{"compound": "orthorhombic Ta₉Mo₂Tc₉", "space_group": "Pmmm, no. 47", "method": "DFT (r2SCAN)", "formation enthalpy [eV atom⁻¹]": -0.50}
{"compound": "Bi2Nb10O7", "space_group": "I4/mmm", "method": "Meep, on r2SCAN", "dense-line contrast of the mask [%]": 93.8, "mask-induced best-focus difference between two pitches [nm]": 7.3}
{"compound": "hexagonal Na₂LiTaNb₂O₆", "space_group": "P6₃/mmc, no. 194", "method": "DFT (r2SCAN)", "crystal density [g/cm3]": 6.85, "energy above the lowest-energy combination of other phases [meV per atom]": 8, "cohesive energy [eV atom⁻¹]": 5.97}
{"compound": "triclinic SmHgW₂O₈(102̄) surface", "space_group": "P1̄, no. 2", "method": "r2SCAN+rVV10", "surface energy [J/m²]": 0.59}
{"compound": "trigonal Hf₂N₂Cl", "space_group": "P3̄m1, no. 164", "method": "r2SCAN, for the best-conducting or the mean polarisation", "energy of the first plasmon for the polarisation of highest conductivity or averaged over polarisations [eV]": 2.12}
{"compound": "monoclinic SrCa₂LaIr", "space_group": "C2/m, no. 12", "method": "DFT (r2SCAN)", "net spin moment [μB per atom]": 0.00}
{"compound": "triclinic ordered Sn₂SiTe₀.₂₅Se₁.₂₅S₂.₅", "space_group": "P1, no. 1", "method": "DFT (r2SCAN)", "average volume per atom [Å3/atom]": 27.1}
{"compound": "Ru4AlSi3", "space_group": "P4/mmm", "system": "spin-orbit: if heavy", "method": "phonons alone in r2SCAN, at 300 K", "resistivity due to electron-phonon scattering at 300 K [μΩ cm]": 5.32, "electronic mean free path ℓ at T = 300 K from r²SCAN, with any spin–orbit coupling correction included [nm]": 31.4}
{"compound": "LiSc2Ag", "space_group": "F-43m", "method": "DFT (r2SCAN)", "net spin moment [μB per atom]": 0.00}
{"compound": "tetragonal In₂TeO₆", "space_group": "P4₂/mnm, no. 136", "method": "DFT (r2SCAN)", "net spin moment [μB per atom]": 0.00}
{"compound": "β-NaFeO2-type MgSiN₂", "method": "r2SCAN, for one domain at 0 K", "unsigned longitudinal piezoelectric modulus d in the c direction [pC/N]": 5.9}
{"compound": "orthorhombic KAgO₂", "space_group": "Pmmm, no. 47", "system": "temperature: 300", "method": "Boltzmann equation in PET-MAD, on a structure that the potential relaxed and DFT didn't", "wave-like tunneling fraction of κL at 300 K from the Boltzmann transport equation with a machine learning potential [%]": 1.70, "fraction of the scattering of heat-carrying phonons arising from four-phonon (4ph) processes at 300 K in a Boltzmann transport calculation with a machine learning interatomic potential (MLIP) [%]": 16.7, "phonon MFP at 50% of cumulative κL at 300 K from the Boltzmann transport equation with an MLIP [nm]": 15.1, "lattice thermal conductivity κa at 300 K (Boltzmann transport, ML potential) [W m-1 K-1]": 3.04, "BTE-calculated LTC along the b axis at 300 K using a machine-learning force field (MLFF) [W m-1 K-1]": 3.72, "lattice thermal conductivity along [001] at 300 K obtained by solving the BTE with MLIP force constants [W m-1 K-1]": 26.17}
{"compound": "monoclinic Rb₂WOF₆", "space_group": "Cm, no. 8", "method": "r2SCAN+U+rVV10", "compression modulus [GPa]": 15}
{"compound": "RuSb2Te", "space_group": "P21/c", "system": "temperature: 300, grain: 50", "method": "Boltzmann equation in r2SCAN", "directionally averaged lattice thermal conductivity κL at 300 K from the r2SCAN phonon BTE [W m-1 K-1]": 10.35, "lattice thermal conductivity along the least conductive direction at 300 K (BTE, r2SCAN) [W m-1 K-1]": 9.86, "κL,max/κL,min at 300 K (r2SCAN, BTE)": 1.11, "average phonon broadening relative to mode frequency at 300 K from the BTE with the r2SCAN functional [%]": 0.30, "Wigner coherence term as a fraction of the total lattice thermal conductivity at 300 K (r2SCAN, Boltzmann transport) [%]": 1.48, "isotropically averaged lattice contribution to the thermal conductivity for a crystallite size of 50 nm at 300 K (DFT, r2SCAN) [W m-1 K-1]": 3.3, "experimental value": "RuSb2Te (alloy, Im-3): thermal conductivity 2.8 W/(m K) (295 K, less the electrons' part, measured total less Wiedemann-Franz part)"}
{"compound": "Cu2Si2As3P", "space_group": "P21/m", "method": "DFT (r2SCAN)", "signed spin polarisation of the current (majority +, minority −) [%]": 0.00, "ωp,min over all directions [eV]": 0.73, "maximum directional plasma frequency ωp,max [eV]": 1.58, "ρλ product [10⁻¹⁶ Ω m²]": 124.2, "ρλ along the best axis [10⁻¹⁶ Ω m²]": 68.8, "ρλ figure of merit along the least favorable axis [10⁻¹⁶ Ω m²]": 257.0}
{"compound": "trigonal KNb₆S₈", "space_group": "P3̄, no. 147", "method": "DFT (r2SCAN)", "crystal density [g/cm3]": 5.12, "energy above the lowest-energy combination of other phases [meV per atom]": -62, "cohesive energy [eV atom⁻¹]": 5.54, "DOS at EF [per eV per atom]": 0.14}